Calculated properties

monoclinic InCu2Ag (space group Pm)
functional: SevenNet-l3i5 (machine-learned potential)
atomic volume: 16.0 Å^3/atom

Pb2TlNbO6 (space group Amm2)
functional: LDA
atomic volume: 14.7 Å^3/atom

hexagonal ReZrB4 (space group P-6m2), lattice fixed to that of NbReB4
functional: LDA
density of states N(E) averaged over approximately E_F ± 0.4 eV: 0.269 states/eV per atom

trigonal Ni5Co6Rh (space group P3m1), +1.6% [0001] uniaxial strain
functional: GGA-PBE
atomic volume: 11.4 Å^3/atom

tetragonal Al3PAs2 (space group I-4m2), +1.5% [100] uniaxial strain
functional: GFN1-xTB (tight binding)
energy relative to the unstrained structure: 1.264 meV per atom
longitudinal stress in uniaxial tension (+) or compression (−): 1.232 GPa

fcc titanium
functional: r²SCAN
elastic modulus C44: 65.45 GPa
polycrystalline Poisson's ratio ν (Hill average): 0.341
polycrystalline longitudinal sound velocity: 6.029 km/s
S-wave velocity of the polycrystalline material: 2.959 km/s
elastic-constant Debye temperature T_D: 382.1 K
experiment: Ti (P63/mmc): Poisson's ratio = 0.34 (>99% purity), longitudinal speed of sound = 6.07 km/s (polycrystal, 295 K), transverse speed of sound = 3125 m/s (298 K), Debye temperature = 420 K (compiled low-temperature limit)

Au3Cd (space group Pm-3m), at 3 GPa
functional: PET-OMAD-S (machine-learned potential)
frequency of the lowest Γ-point optical mode (negative values denote imaginary frequencies): 79.03 1/cm

trigonal lanthanum lutetium oxide (LaLuO3) (space group P3m1), (0001) in-plane biaxial strain of +1.6%
functional: GGA-PBEsol
ε_⊥ (normal to the (0001) plane): -1.848 %

Ga5P4As (space group I-4)
functional: GGA-PBEsol
mass per unit volume: 4.417 g/cm^3
mean nearest-neighbour distance: 2.363 Å
length of lattice vector a: 8.666 Å
c lattice constant: 5.481 Å
average Ga-site bond length (4 nearest neighbors): 2.374 Å

monoclinic TiWS2Se2 (space group Cm)
functional: GFN1-xTB (tight binding)
remark: without LO-TO splitting
top zone-centre optical mode: 385 1/cm

trigonal CrMo3S4Se4 (space group P3m1), -0.8% [11-20] uniaxial strain
functional: r2SCAN+rVV10
calculated bandgap energy: 0.00 eV

trigonal GaScCu2O4 (space group P-3m1)
functional: GGA-PBE
ΔE_f: -1.83 eV/atom

trigonal Zr3Sr2BaO9 (space group P-3m1)
functional: MACE-MPA-0 (machine-learned potential)
frequency of the lowest Γ-point optical mode (negative values denote imaginary frequencies): -134.8 1/cm

L12 Ir3Sc
functional: GGA-PBE
atomic volume: 15.3 Å^3/atom

CdSn5O6 (space group P4mm)
functional: r2SCAN+D3(BJ)
remark: doubtful: the gap is so narrow that the bands may be crossed or inverted
calculated bandgap energy: 0.12 eV

RhPtAl2 (space group P4/mmm)
functional: GGA-PBEsol
atomic volume: 13.9 Å^3/atom

orthorhombic sodium magnesium fluoride (NaMgF3) (space group Pnma), +4.5% strain along the [100] axis, no transverse cell relaxation
functional: GGA-PBEsol
mean nearest-neighbour distance: 2.061 Å
shortest Na nearest-neighbour distance: 2.312 Å
maximum distance from Na to its first-shell neighbors: 2.728 Å

bronze-phase titanium dioxide
functional: revTPSS
remark: doubtful: it includes the strain energy of another functional's geometry
ΔE_f: -2.99 eV/atom
experiment: TiO2 (tetragonal (γ)): formation enthalpy = -944 kJ/mol (298 K)

LiHgCl3 (space group Pm-3m)
functional: r²SCAN
density of states N(E) averaged over approximately E_F ± 0.2 eV: 0.035 states/eV per atom

rhombohedral Au3In2Sb5 (space group R3m)
functional: PET-OMat-S (machine-learned potential)
ΔE_f: 0.04 eV/atom

monoclinic PtZrS4 (space group P2/m), +1% [001] uniaxial strain
functional: MACE-MPA-0+D3(BJ) (machine-learned potential)
atomic volume: 20.4 Å^3/atom

tetragonal Al2CuRh (space group P4mm), +2% (001) biaxial strain, out-of-plane dimension fixed
functional: GGA-PBE
remark: doubtful
mean in-plane stress (negative in compression): 5.271 GPa

NaInBr4 (space group P3m1), -1.5% uniaxial strain along [11-20], other dimensions held
functional: LDA (VWN)
remark: doubtful: the gap is so narrow that the bands may be crossed or inverted
calculated direct band gap: 0.072 eV

15R-ZnS (space group R3m), -1.2% uniaxial strain along [11-20]
functional: GGA-PBE
calculated direct band gap: 2.146 eV
experiment: unstrained ZnS (sphalerite, F-43m): band gap = 3.6 eV

tetragonal Sr8Sb4OH2 (space group I4/mmm)
functional: MACE-MPA-0 (machine-learned potential)
ΔE_f: -1.23 eV/atom

rhombohedral ScSbSe2Te (space group R3m), (0001) in-plane biaxial strain of +0.8%
functional: PBE+D3(BJ)
remark: doubtful
density of states N(E) averaged over approximately E_F ± 0.2 eV: 0.102 states/eV per atom

trigonal W2Nb2Se5Te3 (space group P3m1)
functional: rSCAN
density of states N(E) averaged over approximately E_F ± 0.4 eV: 0.405 states/eV per atom

cubic cesium thallium trichloride (CsTlCl3) (space group Fm-3m), -1% [110] uniaxial strain
functional: LDA
atomic volume: 31.8 Å^3/atom

beta-LiAl (space group Fd-3m)
functional: revPBE
calculated bandgap energy: 0.00 eV
experiment: band gap = 0 eV (NaTl type, metallic, no gap)

trigonal WTiC (space group P3m1), (10-10) in-plane biaxial strain of +1%
functional: r²SCAN
density of states N(E) averaged over approximately E_F ± 0.2 eV: 0.232 states/eV per atom
average Fermi velocity: 2.366 10⁵ m/s
energy relative to the unstrained structure: 3.569 meV per atom
mean in-plane stress (negative in compression): 4.689 GPa

monoclinic InSc4GaN6 (space group C2/m)
functional: PET-OMAD-S (machine-learned potential)
bulk modulus B_0: 203 GPa

pyrite-type palladium diselenide
functional: GGA-PBE
density of states N(E) averaged over approximately E_F ± 0.4 eV: 0.563 states/eV per atom
polycrystalline shear modulus in the Voigt-Reuss-Hill approximation: 17.22 GPa
Young's modulus (Voigt–Reuss–Hill average): 48.36 GPa
elastic modulus C11: 97.86 GPa
elastic modulus C12: 77.26 GPa
elastic modulus C44: 24.29 GPa